Simulation summary

cubic Mg2Si by PBEsol+D3(BJ) -> volume 20.7 A^3/atom [lab value: volume 21.22 Å³/atom (diffraction)]
trigonal Cr2Se3 (P-31c) by PET-OMat-S (machine-learned potential) -> volume 20.6 A^3/atom [lab value: Cr2Se3 (R-3): volume 19.49 Å³/atom (diffraction)]
C4H3IN2 (P21/c), on the lattice of C4H3BrN2 by ωB97X -> calculated lowest direct band-gap energy E_dir 8.368 eV
normal spinel MgAl2O4 by r2SCAN+D3(BJ) -> volume 9.3 A^3/atom [lab value: volume 9.45 Å³/atom (diffraction)]
rhombohedral Mg3SnSe2Te2 (R3m) by PET-MAD-S 1.6 (machine-learned potential) -> elastic modulus C44 32.85 GPa, ν (Hill average) 0.257, v_L (polycrystal) 4.300 km s⁻¹, polycrystalline shear wave velocity 2.459 km s⁻¹, θ_D from elastic constants 278.1 K
trigonal SrNiPdSi (P-3m1) by r2SCAN meta-GGA -> ρ 5.896 g/cm3, mean nearest-neighbour (NN) spacing 2.549 Å, a 4.128 Å, unit-cell edge length c 10.72 Å, minimum Pd–neighbor distance d_min 2.458 Å
trigonal TiWS2Se2 (P-3m1), lattice parameters set to NbWS2Se2 values by r2SCAN+D3(BJ) -> compression modulus 50 GPa
tetragonal FeCoAl2 (P4/mmm) by DFT (PBEsol) -> ΔE_f -0.51 eV/atom
tetragonal Ru2VO6 (P42/mnm) by SevenNet-l3i5 (machine-learned potential) -> volume 10.7 A^3/atom
trigonal Na2Ta2Se3S (P3m1), +2% biaxial strain in (0001), no Poisson relaxation by HSE06 hybrid DFT -> calculated bandgap energy 0.88 eV
tetragonal ZnTl2CdF6 (P4/mmm), at a pressure of 3 GPa by HSE06 hybrid DFT -> volume 15.5 A^3/atom
bismuthinite (Bi2S3) (Pnma), -1.5% biaxial strain in the (100) plane by rev-vdW-DF2 (remark: doubtful) -> average electron effective mass 0.69 m0 [lab value: Bi2S3 (Pnma): electron mass 0.76 m_e (polycrystal, 3.4e+19 carriers per cm³, 295 K)]
monoclinic Ni3Se4 by r2SCAN meta-GGA -> volume 16.6 A^3/atom [lab value: volume 16.79 Å³/atom (diffraction)]
tetragonal Pb2FeMoO6 (I4/m) by r2SCAN meta-GGA -> ΔE_f -1.71 eV/atom
rhombohedral Pb5SSe2Te2 (R-3m), R-3m atomic arrangement with 43% mixed pairs by MACE-MPA-0 (machine-learned potential) -> compression modulus 42 GPa
Sm3S4 (I-43d) by DFT (PBEsol) -> highest spin moment of any atom 5.356 Bohr magnetons
trigonal LaIrSbO6 (P312) by vdW-DF-C09 -> N(E) within ~0.2 eV of E_F 0.619 states/eV per atom, spin polarisation in the vicinity of the Fermi level -59.05 %, highest spin moment of any atom 0.514 Bohr magnetons
monoclinic In2Al2BP5 (Cm), ε_biax = +2.4% in the (010) plane by GW (G₀W₀@r2SCAN) -> calculated bandgap energy 1.55 eV
monoclinic Ag2HgSiS3Te (Cm), +2% biaxial strain in (010), no Poisson relaxation by HSE06 hybrid DFT -> calculated bandgap energy 1.05 eV
triclinic AlGaP2Te4Se4 (P1) by TASK -> calculated lowest direct band-gap energy E_dir 1.506 eV
tetragonal WFe2Ni (P4/mmm), +1.6% biaxial strain in (001), no Poisson relaxation by DFT (PBEsol) -> net magnetic moment μ 0.44 μB/atom
monoclinic AgSnZnMnSe4 (C2), magnetic ordering: 120° spiral by HISS -> highest spin moment of any atom 4.309 Bohr magnetons
monoclinic NbMo2Pt2Ge6 (Cm) by DFT (PBEsol) -> volume 15.6 A^3/atom
monoclinic Au8AgSn2 (C2/m), uniaxially strained by -0.5% along [100] by DFT (PBEsol) -> volume 18.2 A^3/atom
orthorhombic MgHgTe2 (Pmn21), uniaxially strained by -0.75% along [010] by HSE06 hybrid DFT -> calculated bandgap energy 1.31 eV
PbAs (C2/m) by rev-vdW-DF2 -> volume 30.4 A^3/atom
rhombohedral CAl4Cl6O (R3m) by DD-PBE0 -> calculated bandgap energy 4.23 eV
V4Cu5O12 (C2/c) by r2SCAN meta-GGA -> ΔE_f -1.75 eV/atom
triclinic C22H12N2O2S (P-1), at a pressure of 3 GPa by rVV10 -> a 6.650 Å, cell length b 10.15 Å, unit-cell edge length c 10.32 Å, ρ 1.804 g/cm3, mean nearest-neighbour (NN) spacing 1.205 Å, distance from oxygen to the closest atom in its first coordination shell 1.454 Å [lab value: C22H12N2O2S (P-1): a = 7.175, b = 10.612, c = 10.682 Å (173.1 K, X-ray diffraction, on the paper's own axes)]
rhombohedral KGdTe2 (R-3m) by r2SCAN meta-GGA -> G_H 18.55 GPa, Hill Young's modulus E_H 45.97 GPa, elastic modulus C11 59.10 GPa, elastic modulus C12 15.69 GPa, elastic modulus C13 17.72 GPa, elastic modulus C33 45.26 GPa
tetragonal Hf4N2O5 (I4cm) by HISS -> calculated bandgap energy 4.76 eV
In3Al2P3As2 (Cm) by AM05 -> ΔE_f -0.32 eV/atom